Within vdW-DF2, NiPt (space group P2/m, No. 10) (under uniaxial strain of +3% in the [001] direction, other dimensions fixed) is found to have a density of states within about 0.4 eV of the Fermi level of 1.523 states/eV per atom, a spin polarisation near the Fermi level of -35.61 % and a largest spin moment on one atom of 0.681 μB. Experiment gives unstrained Ni0.5Pt0.5 (alloy, Fm-3m) an ordered moment of 0.28 μB (for Ni, magnetic diffuse neutron scattering).

Within PET-OMat-S (machine-learned potential), Na3BrI2 (space group Cm, No. 8) (P1 configuration) is found to have a formation energy of -1.43 eV/atom.

Within DFT-PBEsol, MoSe2 (space group P-6m2, No. 187) (under an applied pressure of 1 GPa) is found to have an electron effective mass of 0.56 m_e. Experiment gives MoSe2 (P63/mmc) an electron mass of 0.8 m_e (monolayer).

Within TASK, KFeO3 (space group R-3, No. 148) is found to have a magnetic moment of 0.00 μB/atom.

A15 V3Au was studied in DFT-PBEsol, where its volume equals 13.9 Å³/atom. In experiments on V3Au (Pm-3m), the volume is 15.57 Å³/atom (diffraction).

Within DFT-r2SCAN, Ge10SiC (space group Cm, No. 8) is found to have a lattice constant a of 14.39 Å, a lattice constant b of 3.856 Å, a lattice constant c of 9.250 Å, a density of 5.162 g/cm³, a mean distance to the nearest neighbour of 2.289 Å and a β of the conventional cell of 106.1 °.

Within GAM, Ba2LaCoO6 (space group Fm-3m, No. 225) (-1% isotropic strain within the (001) plane) is found to have a density of states within about 0.2 eV of the Fermi level of 0.632 states/eV per atom, a spin polarisation near the Fermi level of -99.04 %, a largest spin moment on one atom of 1.580 μB, an energy relative to the unstrained cell of 2.273 meV/atom and a mean in-plane stress, positive in tension of -2.105 GPa.

Within WC, Rb2TaBr2I4 (space group I4/mmm, No. 139) (remark: doubtful: it includes the strain energy of another functional's geometry) is found to have a formation energy of -1.20 eV/atom.

Within MACE-MPA-0 (machine-learned potential), Sc2ZnAl (space group P4/mmm, No. 123) is found to have a shear modulus (Hill average) of 44.39 GPa, a Young's modulus (Hill average) of 109.6 GPa, a Poisson's ratio (Hill average) of 0.235, a longitudinal speed of sound in a polycrystal of 5.687 km/s, a transverse speed of sound in a polycrystal of 3.348 km/s and an elastic Debye temperature of 413.2 K.

Within DFT-PBEsol, HfVO4 (space group I41md, No. 109) (uniaxial strain ε = +1.5% along [100]) is found to have a density of states within about 0.4 eV of the Fermi level of 0.363 states/eV per atom, a spin polarisation near the Fermi level of 94.00 %, a largest spin moment on one atom of 0.996 μB, an energy relative to the unstrained cell of 2.856 meV/atom and a uniaxial stress, positive in tension of 5.802 GPa.

Y2Cr2C3 (space group C2/m, No. 12) (+1% isotropic strain within the (001) plane) was studied in DFT-r2SCAN, where its lattice constant a equals 10.48 Å, its lattice constant b equals 3.413 Å, its lattice constant c equals 5.499 Å, its density equals 5.569 g/cm³, its mean distance to the nearest neighbour equals 2.079 Å and its shortest distance from C to its first shell of neighbours equals 1.894 Å.

Within MS0, CaCuPH (space group P63mc, No. 186) is found to have a volume of 15.8 Å³/atom.

Within DFT-r2SCAN, Sc4SiSe2S (space group Cmmm) is found to have a density of states within about 0.4 eV of the Fermi level of 0.393 states/eV per atom and an energy relative to the I4/mmm order of 12.69 meV/atom.

Ta2ZrS2Se4 (space group P3m1, No. 156) was studied in rev-vdW-DF2, where its volume equals 22.7 Å³/atom.

Within r2SCAN+rVV10, ZrNb3Se8 (space group R-3m) (-1.2% biaxial strain in the (0001) plane) is found to have a density of states within about 0.4 eV of the Fermi level of 0.491 states/eV per atom, an energy relative to the unstrained cell of 3.635 meV/atom and a mean in-plane stress, positive in tension of -1.917 GPa.

ScTlS2 (space group R-3m, No. 166) was studied in DFT-r2SCAN, where its volume equals 23.3 Å³/atom.

ZrS2 (space group Pca21, No. 29) was studied in DFT-PBEsol (remark: doubtful), where its static dielectric constant equals 25.4. Measurements on ZrS2 (P-3m1) find a static permittivity of 34.5 (in the basal plane, infrared reflectivity).

Ga3B2SbN3As3 (space group P31m, No. 157) was studied in DFT (LDA), where its density of states within about 0.4 eV of the Fermi level equals 0.217 states/eV per atom.

CaRhN (space group P42/mmc, No. 131) was studied in TPSS, where its computed band gap equals 0.00 eV.

Na2BeGeSb2 (space group P3m1, No. 156) was studied in DFT (LDA), where its volume equals 24.4 Å³/atom.

Within HSEsol, IrNi5 (space group P-62m, No. 189) (under an applied pressure of 16 GPa) (remark: doubtful: the cell isn't fully relaxed) is found to have a volume of 10.6 Å³/atom.

Within DFT-PBEsol, TiSn3S8 (space group R-3m, No. 166) (-1% isotropic strain within the (11-20) plane) is found to have a volume of 21.9 Å³/atom.

Within DFT-r2SCAN, TaWIr6 (space group P-6m2, No. 187) (+2% isotropic strain within the (0001) plane) is found to have a volume of 15.1 Å³/atom.

Within r2SCAN+rVV10, C19Cr2Fe3O19Sb2 (space group P-1, No. 2) (uniaxial strain ε = -3% along [010]) is found to have an energy relative to the unstrained cell of 0.960 meV/atom and a uniaxial stress, positive in tension of -0.750 GPa.